DFT results

Crystal & Space group & System & measured & Functional & Remark & Result \\
\hline
monoclinic O3Rb2Zn2 & C2/m & - & - & G0W0@r2SCAN & - & theoretical difference between the direct and fundamental G0W0 band gaps without excitonic effects 0.00 eV \\
CaCu3Al2 & P6/mmm & - & - & r2SCAN meta-GGA & - & volume per atom 16 Å³ per atom \\
trigonal CoGa5O9 & P-3 & - & - & r2SCAN meta-GGA & - & modulus of elasticity in shear 110 GPa; E-modulus 285 GPa \\
CsCaAs & P4/nmm & - & - & r2SCAN+rVV10 & - & modulus of elasticity in shear 12 GPa; E-modulus 31 GPa \\
orthorhombic Mg2O4Pd (211) surface & Imma & - & - & r2SCAN meta-GGA & - & specific surface energy 1.6 J/m2 \\
tetragonal HfMgO4Zn & P4122 & - & - & HSE06 hybrid DFT & - & theoretical minimum direct energy gap 5.33 eV \\
orthorhombic Br2Ge3I4 & Fdd2 & gap: HSE06 & - & the Bethe-Salpeter equation (on r2SCAN's bands) & - & Bethe-Salpeter binding energy E_b of the first singlet exciton 0.231 eV; energy of the first bright exciton relative to the lowest singlet exciton 0.000 meV; energy difference ΔE between the first non-dark singlet state and the lowest singlet state 0.000 meV; total oscillator strength of the lowest bright exciton 1.81 per nm³; lowest bright exciton oscillator strength for optimally polarised light 5.4 per nm³; ΔE_ST 242.5 meV \\
BaMgGe & P4/nmm & - & - & r2SCAN meta-GGA & - & average surface energy of the equilibrium crystal shape 0.52 J/m2; Wulff area ratio A_{hkl}/A_total for the dominant form 49 %; equilibrium crystal shape (ECS) flatness 2.4; elongation ratio of the Wulff shape 1; equilibrium crystal shape (ECS) sphericity Ψ 0.82; formation energy of a 5 nm nanoparticle -0.507 eV per atom \\
B2 PtSc & - & - & volume = 17.45 Å³/atom (diffraction) & revTPSS & - & volume per atom 17 Å³ per atom \\
orthorhombic Ba2GePdSi2 (111) surface & Pmm2 & - & - & RPBE & on the Si side of (111), with the saddle 0.35 eV below the gas & DFT-RPBE H2O dissociation barrier starting from the gas-phase molecule 0.00 eV \\
CuAlS2 & P3m1 & - & CuAlS2 (chalcopyrite, I-42d): band gap = 3.5 eV & HSE06 hybrid DFT & - & theoretical E_g 2.3 eV \\
triclinic MnO28Sn2V8W & P-1 & - & - & HSE06 hybrid DFT & - & theoretical E_g 1.3 eV \\
A15 SbV3 & - & - & - & DFT (PBEsol) & - & modulus of elasticity in shear 88 GPa; E-modulus 228 GPa \\
hexagonal CsNbTe3 & P63/mmc & - & - & r2SCAN+rVV10 & - & modulus of elasticity in shear 11 GPa; E-modulus 28 GPa \\
cubic Fe3Zn & Fm-3m & - & - & r2SCAN meta-GGA & - & maximum atomic magnetic moment μ_max 2.89 μ_B; net magnetization 1.90 T; absolute spin polarisation at the Fermi level 18 %; energy of the lowest non-ferromagnetic order relative to the ferromagnetic state 124 meV per magnetic atom \\
rhombohedral Br2Sr3Te2 & R-3m & Rb-for-Sr substitution & - & the study of a defect (r2SCAN+rVV10, along one configuration coordinate) & - & total Huang-Rhys (HR) factor of the defect centre 41.3; acceptor-related photoluminescence bandwidth (room temperature) 0.45 eV \\